First-principles data

According to PBEsol, Nb2Mn3Al in Cmmm, no. 65 has a total magnetic moment per atom of 0.27 Bohr magnetons per atom. According to PBEsol, Ba2CoMoO6 in Fm-3m has a total magnetic moment per atom of 0.30 Bohr magnetons per atom. According to LDA (VWN)+U, Rb2CuCrCl6 in P-3m1, no. 164 (↑↑ spin arrangement) has a total magnetic moment per atom of 0.30 Bohr magnetons per atom. At the PBEsol level, TaIrCo4 in F-43m, no. 216 (+1.5% (001) biaxial strain, out-of-plane dimension fixed) shows a total magnetic moment per atom of 0.91 Bohr magnetons per atom. According to r²SCAN, CeAu2In in Fm-3m has a total magnetic moment per atom of 0.25 Bohr magnetons per atom. According to PBEsol, UCuP2 in I4/mmm, no. 139 (+4.5% (001) biaxial strain, out-of-plane dimension fixed) has a total magnetic moment per atom of 0.44 Bohr magnetons per atom. In the lab, unstrained UCuP2 (I4/mmm) shows a saturation moment per atom of 0.245 μB (single crystal, magnetisation). At the WC level, LaY2Co4Ga2 in C2/m, no. 12 (under uniaxial strain of +2.25% in the [001] direction) shows a total magnetic moment per atom of 0.30 Bohr magnetons per atom. According to r²SCAN, Ba2SrRuS6 in I4/m, no. 87 (pressurized to 3 GPa) has a total magnetic moment per atom of 0.00 Bohr magnetons per atom. According to r²SCAN, CaCoPtSi2 in I-4m2 has a total magnetic moment per atom of 0.17 Bohr magnetons per atom. According to LDA, ZrSnMoO6 in Cm, no. 8 has a total magnetic moment per atom of 0.20 Bohr magnetons per atom. According to MS-B86bl, ErPdAs in F-43m, no. 216 (lattice fixed to that of ErPdSb) has a total magnetic moment per atom of 0.96 Bohr magnetons per atom. According to r²SCAN, KReBr6 in R-3, no. 148 ((0001) biaxial strain, ε = -2%) has a total magnetic moment per atom of 0.25 Bohr magnetons per atom. At the PBEsol level, NaSr2Fe2N3 in C2/c, no. 15 (under uniaxial strain of -3% in the [100] direction) shows a total magnetic moment per atom of 0.00 Bohr magnetons per atom. At the PBEsol+SOC level, MoRuCoAl in Pmmm, no. 47 shows a total magnetic moment per atom of 0.40 Bohr magnetons per atom. According to PBEsol, FeCo3Ni2 in Amm2, no. 38 has a total magnetic moment per atom of 1.40 Bohr magnetons per atom. At the rev-vdW-DF2 level, MnSe2 in P-3m1, no. 164 (spiral magnetic structure, 120° turn angle) shows a total magnetic moment per atom of 0.00 Bohr magnetons per atom. As measured, MnSe2 (P-3m1) has a saturation moment per atom of 1.3 μB (monolayer, film, approximate, MBE-grown on GaSe-seeded GaAs). At the WC level, NbCoPtAl in F-43m, no. 216 shows a total magnetic moment per atom of 0.35 Bohr magnetons per atom. At the PBEsol level, Mn2PdAuSb2 in P-4m2, no. 115 shows a total magnetic moment per atom of 1.50 Bohr magnetons per atom. According to r2SCAN+SOC, C4H12Br4CuN2 in C2/c, no. 15 has a total magnetic moment per atom of 0.04 Bohr magnetons per atom. At the TM level, Mg6MnAs2 in P-62m, no. 189 (under uniaxial strain of +0.75% in the [0001] direction) shows a total magnetic moment per atom of 0.42 Bohr magnetons per atom. According to PBEsol, AgCu2MnSe4 in Ama2 has a total magnetic moment per atom of 0.27 Bohr magnetons per atom. At the rev-vdW-DF2+SOC level, Fe2NiAl3 in P4/mmm shows a total magnetic moment per atom of 0.14 Bohr magnetons per atom. At the r²SCAN level, Co7Pd in P-6m2, no. 187 shows a total magnetic moment per atom of 1.63 Bohr magnetons per atom. At the r²SCAN level, Ra2LaOsO6 in Fm-3m shows a total magnetic moment per atom of 0.30 Bohr magnetons per atom.